First-principles data

r2SCAN+D3(BJ)-ATM run on Na2Li2SrP2 in R-3m finished: static dielectric constant = 13.1
HSE06 hybrid DFT run on HgCd2ZnS4 in P-42m finished: theoretical smallest direct gap = 1.775 eV
DFT-LDA run on Y3MgO in Pm-3m finished: bulk modulus = 80 GPa
AM05 run on AlAu2Pt in I-4m2 finished: theoretical band gap = 0.00 eV
r2SCAN+SOC run on AuTiB in Cmcm finished: volume = 12.5 Å³/atom
DFT (PBEsol) run on 9R-BaRuO3 in R-3m, +3.6% shear strain between [1-100] and [11-20] finished: theoretical band gap = 0.00 eV
DFT (PBEsol) run on Ga4TeS3Se2 in Cm finished: formation energy = -0.56 eV/atom
r2SCAN meta-GGA run on WV3 in Fm-3m finished: resistivity at 300 K = 14.5 μΩ cm
DFT (PBEsol) run on Ga2Au2CaSr in P-3m1 finished: resistivity times mean free path, ρλ (along c) = 18.15 10⁻¹⁶ Ω m²
MS1 run on ordered CdS0.5Se0.5 in R3m, (0001) plane strained biaxially by +3% finished: volume = 28.4 Å³/atom
MACE-MPA-0 (machine-learned potential) run on AgInSe2 in R-3m, +1.5% biaxial strain in the (11-20) plane finished: lowest optical phonon at the zone centre (negative if imaginary) = 33.84 cm⁻¹
DFT (PBEsol) run on PbCdAs2 in P-4m2 (remark: without LO-TO splitting) finished: highest zone-center phonon = 198 cm-1
HSE06 hybrid DFT run on Mo2Ge in P-3m1 finished: volume = 15.1 Å³/atom
HSE06 hybrid DFT run on Al2Au2CaSr in P-3m1 (remark: without LO-TO splitting) finished: highest zone-center phonon = 272 cm-1
r2SCAN meta-GGA run on Zn2Cd2Be3S7 in R3m finished: volume = 18.8 Å³/atom
DFT-LDA run on NiZrTi in I4mm finished: volume = 15.4 Å³/atom
r2SCAN meta-GGA run on YCaSe2 in R-3m finished: lattice constant a = 4.098 Å, lattice constant c = 20.41 Å, density = 4.816 g/cm³, mean distance to the nearest neighbour = 2.907 Å
r2SCAN+D3(BJ) run on AgAcOSe in P4/nmm (remark: without LO-TO splitting) finished: highest zone-center phonon = 430 cm-1
HSEsol run on AlGa7N5As3 in P3m1, -4.5% biaxial strain parallel to (0001), zero out-of-plane strain finished: density of states within about 0.4 eV of the Fermi level = 0.052 states/eV per atom, energy relative to the unstrained cell = 64.22 meV/atom, mean in-plane stress, positive in tension = -17.23 GPa
rev-vdW-DF2 run on ZrHfS2Se2 in Cm finished: volume = 23.6 Å³/atom
DFT (PBEsol) run on Ga2GeSe in I-42d finished: lowest optical phonon at the zone centre (negative if imaginary) = 62.34 cm⁻¹, mean lattice thermal conductivity at 300 K = 9.190 W/(m K), lattice thermal conductivity across the c axis at 300 K = 9.355 W/(m K), lattice thermal conductivity along the c axis at 300 K = 8.861 W/(m K), mean lattice thermal conductivity at 300 K with a single isotope of each element = 9.416 W/(m K)
DFT (PBEsol) run on wurtzite ZnSe in P63mc finished: elastic constant C33 = 124.2 GPa, elastic constant C44 = 23.33 GPa, Poisson's ratio (Hill average) = 0.312, longitudinal speed of sound in a polycrystal = 4.390 km/s, transverse speed of sound in a polycrystal = 2.293 km/s, elastic Debye temperature = 270.9 K [experiment: ZnSe (F-43m): Poisson's ratio 0.28 (polycrystal, CVD), longitudinal speed of sound 4.37 km/s, transverse speed of sound 2.46 km/s, Debye temperature 270 K (calorimetric, T to 0 limit, from fit to heat capacity data)]
DFT (PBEsol) run on MgYPtGe2 in I-4m2 finished: density = 8.219 g/cm³, mean distance to the nearest neighbour = 2.612 Å, lattice constant a = 4.062 Å, lattice constant c = 11.11 Å, mean distance from the Y site to its 16 nearest neighbours = 3.277 Å
HISS run on CrB-type NiB, -3% uniaxial strain parallel to [010] finished: volume = 7.6 Å³/atom [experiment: unstrained NiB (Cmcm): volume 8.02 Å³/atom (diffraction)]
mBEEF run on ScLaP2 in P4/mmm finished: formation energy = -1.53 eV/atom
MS2 run on CaSrNI in P-3m1 (remark: doubtful: it includes the strain energy of another functional's geometry) finished: formation energy = -1.22 eV/atom
DFT (PBEsol) run on B2 PdMn, +2.4% biaxial strain parallel to (001), zero out-of-plane strain (remark: not the ground state; doubtful) finished: mean Fermi velocity = 5.123 10⁵ m/s, energy relative to the unstrained cell = 13.15 meV/atom
DFT (PBEsol) run on zinc-blende InN, (001) plane strained biaxially by -0.8% finished: lowest optical phonon at the zone centre (negative if imaginary) = 452.0 cm⁻¹
r2SCAN meta-GGA run on LiMgN3O6 in R3m (remark: without LO-TO splitting) finished: highest zone-center phonon = 1442 cm-1
r2SCAN meta-GGA run on GaLaMgCa in F-43m finished: electron-phonon coupling constant λ = 0.242, electrons' mean free path at 300 K = 9.975 nm
r2SCAN meta-GGA run on CuTi4AgPt4 in Pmm2 finished: mean distance from Ti to its 12 nearest neighbours = 2.802 Å
DFT (PBEsol) run on VTi2Si2 in P4/mbm finished: formation energy = -0.77 eV/atom